With rVV10, we obtain for a 2D form of monoclinic HfZrV2S8 (C2/m) (1-layer) an E_form of -1.18 eV atom⁻¹. Calculations on monoclinic germanium disulfide (Pc) with HSE06 (remark: doubtful: it includes the strain energy of another functional's geometry) yield an E_form of -0.39 eV atom⁻¹. Experiment gives GeS2 (P21/c) a formation enthalpy of -125 kJ/mol, or -0.431 eV per atom (at 298 K, by fluorine bomb calorimetry). With LDA, we obtain for BaPbSr2Hf2S8 (Amm2) (remark: doubtful: it includes the strain energy of another functional's geometry) an E_form of -1.72 eV atom⁻¹. Calculations on TiPtCuAl (F-43m) with HSE06 (remark: doubtful: it includes the strain energy of another functional's geometry) yield an E_form of -0.84 eV atom⁻¹. Calculations on rhombohedral MgYLuNi9 (R3m) with PBEsol yield an E_form of -0.37 eV atom⁻¹. With optB88-vdW, we obtain for tetragonal Y3Pd2 (P4/mbm) (remark: doubtful: it includes the strain energy of another functional's geometry) an E_form of -0.78 eV atom⁻¹. Calculations on BaSrBi2NiTe2O12 (R3) with HSE06 yield an E_form of -1.63 eV atom⁻¹. Calculations on monoclinic Sn3Bi6SbAs2 (C2/m) with LDA (remark: doubtful: it includes the strain energy of another functional's geometry) yield an E_form of 0.06 eV atom⁻¹. Calculations on monoclinic La2MnNiO6 with r²SCAN yield an E_form of -2.85 eV atom⁻¹. Calculations on monoclinic Sc2Mn2CoAl (C2/m) with PET-OMat-S (machine-learned potential) yield an E_form of -0.31 eV atom⁻¹. Calculations on cubic TaSi3Ge4 (P-43m) with r²SCAN yield an E_form of 0.41 eV atom⁻¹. Calculations on hexagonal BeLa3LuS7 (P6_3) with PET-OMat-S+D3(BJ) (machine-learned potential) yield an E_form of -2.05 eV atom⁻¹.